Task: estimate the GGA-PBE result for SnSi7 (P-43m, No. 215) (+1% biaxial strain parallel to (001), zero out-of-plane strain) (remark: without LO-TO splitting).
Answer: top optical phonon 460 cm-1

Task: estimate the r²SCAN result for barium titanate (BaTiO3) (C2221, No. 20).
Answer: theoretical band gap 2.57 eV
In experiments on BaTiO3 (tetragonal, P4mm), the band gap is 3.2 eV.

Q: What does LDA give for PbGe2C (P3m1, No. 156) (remark: doubtful: it includes the strain energy of another functional's geometry)?
A: The energy of formation is 0.56 eV/atom.

Task: estimate the GGA-PBEsol result for Hf3ZrN4 (Pm-3m, No. 221).
Answer: volume 11.5 Å³/atom

Task: estimate the rev-vdW-DF2 result for thallium iodide (TlI) (Cmcm, No. 63).
Answer: theoretical band gap 1.98 eV
When TlI (Cmcm) is measured, the band gap is 2.8 eV.

Q: What does PET-OMAD-S (machine-learned potential) give for HgZn3S2Te2 (P3m1) (-1.5% biaxial strain in the (0001) plane)?
A: The volume is 24.3 Å³/atom.

Task: estimate the PET-MAD-S 1.6 (machine-learned potential) result for Sr2Ta2Ir4Ga (C2/m).
Answer: bulk modulus 109 GPa

Q: What does MACE-MPA-0+D3(BJ) (machine-learned potential) give for hexagonal InGaO3 (P63/mmc) (-1.5% uniaxial strain along [0001])?
A: The energy relative to the unstrained cell is 1.560 meV/atom and the uniaxial stress, positive in tension is -2.799 GPa.

Q: What does PET-OMat-S (machine-learned potential) give for fluorite PrO2 (pressurized to 4 GPa)?
A: The volume is 15.1 Å³/atom.
As measured, PrO2 (Fm-3m) at ambient pressure has a volume of 13.08 Å³/atom (diffraction).

Task: estimate the GGA-PBEsol result for MnCuZnAl (P4mm, No. 99) (+3.38% shear deformation between [100] and [001]).
Answer: net moment 0.60 μB/atom

Q: What does GGA-PBEsol give for HfZrSe4 (P-4m2, No. 115) (pressurized to 2 GPa)?
A: The lattice constant a is 4.543 Å, the lattice constant c is 6.566 Å, the density is 7.176 g/cm³, the mean distance to the nearest neighbour is 2.648 Å, the shortest distance from Se to its first shell of neighbours is 2.643 Å and the longest distance from Se to its first shell of neighbours is 3.304 Å.

Task: estimate the GGA-PBE result for Pb2TeS (R-3m, No. 166) (+3% equibiaxial strain in (0001)).
Answer: strain normal to the (0001) plane -3.080 %

Task: estimate the GGA-PBEsol result for RuCoSi2 (P21, No. 4) (-3% equibiaxial strain in (001)).
Answer: longest distance from Co to its first shell of neighbours 2.871 Å and strain normal to the (001) plane 3.317 %

Q: What does vdW-DF-C09 give for AlGe2TaO6 (Fm-3m, No. 225)?
A: The theoretical band gap is 1.97 eV.

Task: estimate the SevenNet-l3i5 (machine-learned potential) result for Mn3Fe9Co4 (Pmmm, No. 47) (ε_[001] = +0.75%, uniaxial).
Answer: energy relative to the unstrained cell 0.077 meV/atom and uniaxial stress, positive in tension 0.288 GPa

Task: estimate the PET-MAD-S 1.6 (machine-learned potential) result for TaHf2C3 (Immm).
Answer: lowest optical phonon at the zone centre (negative if imaginary) 110.2 cm⁻¹